At the r²SCAN-L level, VFe2Pt2 [C2/m] (remark: doubtful) shows an electronic DOS in a window of about ±0.2 eV centered on the Fermi energy of 0.825 states/eV per atom, a spin polarization near EF of -21.32 % and a highest spin moment of any atom of 2.731 Bohr magnetons.
At the PET-OMat-S (machine-learned potential) level, CuAgSn [R-3m] shows a polycrystalline shear modulus in the Voigt-Reuss-Hill approximation of 20.51 GPa, a VRH Young's modulus of 56.38 GPa, a C11 of 121.5 GPa, a C12 of 66.83 GPa, a C13 of 46.48 GPa and a C33 of 115.2 GPa.
At the PET-MAD-S 1.6 (machine-learned potential) level, ordered Mg0.25Cd0.5Zn0.25Te [P-42m] shows an enthalpy of formation of -0.71 eV per atom.
At the LDA level, Cd3Hg2SSe4 [R3m] (remark: doubtful: it includes the strain energy of another functional's geometry) shows an enthalpy of formation of -0.39 eV per atom.
According to r2SCAN, FeCo6Ni2 [Immm] has a highest spin moment of any atom of 2.886 Bohr magnetons.
At the optB86b-vdW level, Ca3ZnO [Pm-3m] shows a bulk modulus of 51 GPa.
At the PBEsol level, orthorhombic BeSiN2 (under biaxial strain of -0.75% in the (001) plane) shows a me* of 0.47 m0.
At the HSE06 level, cubic Pb2ScTaO6 [Fm-3m] shows a calculated Eg of 3.67 eV.
According to PBEsol, La2Ni4CoSi3 [P-4m2] (+3.6% shear deformation between [100] and [001]) has a magnetization M of 0.21 μB/atom.
At the HSE06 level, Li3AuS2 [R32] shows a volume per atom of 22.1 Å³ per atom. In the lab, Li3AuS2 (Ibam) shows a volume of 17.04 Å³/atom (153 K, diffraction).
According to SCAN+rVV10, RuPt [P4/mmm] has a volume per atom of 13.9 Å³ per atom.
At the HSE06 level, RbTaP2O8 [C2/m] shows a lattice parameter a of 8.767 Å, a lattice parameter b of 5.220 Å, a c of 8.592 Å, a density ρ of 3.858 g/cm3, an average nearest-neighbour interatomic distance of 1.682 Å and an angle between the a and c axes of the conventional cell of 92.32 degrees.
At the rVV10 level, C7H4Cl2O [P21] (under biaxial strain of +3% in the (001) plane) shows a hole effective mass (harmonic mean over directions) of 2.909 m0, an energy relative to the unstrained structure of 1.222 meV atom⁻¹ and an average in-plane stress (tensile positive) of 0.477 GPa.
According to LDA, Ir4Rh5Ni [P4/mmm] (-1.5% strain applied along the [001] axis) has a calculated Eg of 0.00 eV.
According to r2SCAN, MgCd5ZnTe7 [R3m] (-2% strain applied along the [11-20] axis) has a lattice parameter a of 4.588 Å, a c of 79.08 Å, a density ρ of 5.419 g/cm3, an average nearest-neighbour interatomic distance of 2.780 Å, a distance from tellurium to the closest atom in its first coordination shell of 2.649 Å and a distance from tellurium to the furthest atom in its first coordination sphere of 2.837 Å.
According to SCAN, L12 NbRu3 (-2.4% strain applied along the [110] axis) has a calculated Eg of 0.00 eV. As measured, unstrained NbRu3 (phase not stated) has a band gap of 0 eV (a metal, no gap).